Simulation summary

crystal & symmetry & system & theory & remark & result & experimental value \\
\hline
CoAsO3 & R3c & +1% biaxial strain in the (0001) plane & GGA-PBEsol & doubtful: the gap is so narrow that the bands may be crossed or inverted & calculated smallest direct gap 0.385 eV & - \\
Ga2SeS & R3m, No. 160 & [1-100]–[0001] shear strain: +1.12% & r²SCAN+D3(BJ) & - & hole mass (harmonic mean over directions) 0.392 m_e; energy relative to the unstrained cell 0.097 meV/atom; shear stress 0.116 GPa & - \\
InAlNSb & R3m & -1.5% uniaxial strain along [1-100] & PET-MAD-S 1.6 (machine-learned potential) & - & energy relative to the unstrained cell 0.968 meV/atom; uniaxial stress, positive in tension -1.004 GPa & - \\
AuInO2 & P63/mmc, No. 194 & +2.4% axial strain in the [11-20] direction & GGA-PBEsol & - & volume 14.8 Å³ per atom & - \\
TiSi2 (titanium disilicide) & Fm-3m, No. 225 & - & GGA-PBEsol & - & density of states within about 0.2 eV of the Fermi level 1.075 states/eV per atom; mean Fermi velocity 3.510 10⁵ m/s; spin polarisation near the Fermi level 10.89 %; largest spin moment on one atom 0.177 μB & - \\
MgZn3O4 & P3m1, No. 156 & - & PET-OMat-S (machine-learned potential) & - & volume 12.4 Å³ per atom & - \\
CsInHf2O6 & P4/mmm & - & HSE06@PBE & - & calculated band gap 1.28 eV & - \\
HfZrSe2Te2 & - & sheet, +1.5% biaxial strain in its plane & GGA-PBEsol & doubtful & density of states within about 0.2 eV of the Fermi level 0.182 states/eV per atom & - \\
BaMoO3 & Pm-3m & at 20 GPa & WC & - & density of states within about 0.2 eV of the Fermi level 0.327 states/eV per atom & - \\
TiO2 & P3221 & -2.4% biaxial strain in the (11-20) plane & Buckingham (force field) & - & volume 21.1 Å³ per atom & unstrained TiO2 (P42/mnm): volume = 10.38 Å³/atom (diffraction) \\
BiGaN2 & P3m1, No. 156 & - & PET-MAD-S 1.6 (machine-learned potential) & - & volume 16.0 Å³ per atom & - \\
LuCuS2 & P3m1, No. 156 & - & GGA-PBEsol & - & volume 18.8 Å³ per atom & LuCuS2 (Pnma): volume = 20.06 Å³/atom (diffraction) \\
InGa2N3 & P3m1, No. 156 & +2.4% axial strain in the [1-100] direction & GGA-PBEsol & - & volume 12.8 Å³ per atom & - \\
TiMoRh3Co3 & P4mm & - & GGA-PBEsol & - & formation energy -0.32 eV per atom & - \\
ZrTiO4 & I-4m2 & -1% biaxial strain in the (001) plane & PBEsol+D3(BJ)-ATM & - & mean electron effective mass 0.73 electron masses & - \\
Pb3Ti3WO12 & R3, No. 146 & - & CHGNet 0.3.0 (machine-learned potential) & - & shear modulus (Hill average) 7.06 GPa; Young's modulus (Hill average) 19.90 GPa; elastic constant C11 45.77 GPa; elastic constant C12 33.71 GPa; elastic constant C13 30.16 GPa; elastic constant C33 48.74 GPa & - \\
Sb4Se3Te3 & C2/m, No. 12 & - & LDA & - & formation energy -0.15 eV per atom & - \\
CaRu2TiO6 & R32 & - & GGA-PBE & - & density of states within about 0.2 eV of the Fermi level 0.601 states/eV per atom; spin polarisation near the Fermi level -41.13 %; largest spin moment on one atom 0.687 μB & - \\
InGa2BN4 & Pm, No. 6 & - & GGA-PBE & - & density 6.048 g/cm³; mean distance to the nearest neighbour 1.802 Å; lattice constant a 5.048 Å; lattice constant b 3.130 Å; lattice constant c 5.580 Å; β of the conventional cell 90.35 ° & - \\
BN (boron nitride) & - & nanosheet, biaxially strained in plane by +1.5% & MACE-MPA-0 (machine-learned potential) & without LO-TO splitting & highest zone-center phonon frequency 716 cm⁻¹ & - \\
MoTi2N3 & P-3m1, No. 164 & - & PET-MAD-S 1.6 (machine-learned potential) & - & lowest optical phonon at the zone centre (negative if imaginary) 139.7 cm⁻¹ & - \\
GeSi3C3Sn & P3m1, No. 156 & +3% equibiaxial strain in (0001) & AM05 & - & density of states within about 0.2 eV of the Fermi level 0.110 states/eV per atom & - \\
TaTi4C5 & I4/mmm, No. 139 & +1.6% equibiaxial strain in (100) & r²SCAN & - & density of states within about 0.2 eV of the Fermi level 0.200 states/eV per atom & - \\
Hg2PCl & R3m & - & PET-MAD-S 1.6 (machine-learned potential) & without LO-TO splitting & highest zone-center phonon frequency 302 cm⁻¹ & - \\